Simulation summary

r2SCAN+U ΔSCF, scaled to measurement predicts that Gd2O3 in Ia-3 has an estimated energy of Ce³⁺'s lowest 4f-5d absorption of 2.41 eV. r2SCAN meta-GGA predicts that In3GaO6 in R-3 has a computed least direct gap of 2.09 eV. HSE06 hybrid DFT gives O4SSn in P-1 a computed least direct gap of 4.52 eV. r2SCAN meta-GGA predicts that melilite-type Be2Nd2O7Si (remark: 4f moments left out) has a magnetic moment of 0.00 μB/atom. Experimentally, it has a saturation moment per atom of 0.2033 μB (2 K, field-saturated magnetisation at 12 T).